First-principles data

Pt2Ge (P63/mmc), at a pressure of 4.5 GPa
functional: PBEsol
lattice constant a: 4.196 Å
lattice constant c: 5.859 Å
density: 17.21 g/cm³
mean distance to the nearest neighbour: 2.558 Å
shortest distance from Ge to its first shell of neighbours: 2.422 Å
longest distance from Ge to its first shell of neighbours: 2.422 Å

Ti2Si3C5 (R3m)
functional: PBE
lattice constant a: 3.174 Å
lattice constant c: 39.67 Å
density: 3.454 g/cm³
mean distance to the nearest neighbour: 1.935 Å
shortest distance from C to its first shell of neighbours: 1.895 Å
longest distance from C to its first shell of neighbours: 2.089 Å

perovskite RbMnF3
functional: PBEsol
lattice constant a: 4.208 Å
density: 4.399 g/cm³
mean distance to the nearest neighbour: 2.278 Å
lab value: a = 4.24 Å, density = 4.31 g/cm³

Lu2MnCrC4 (Pmmn)
functional: PBE
lattice constant a: 3.369 Å
lattice constant b: 9.222 Å
lattice constant c: 5.799 Å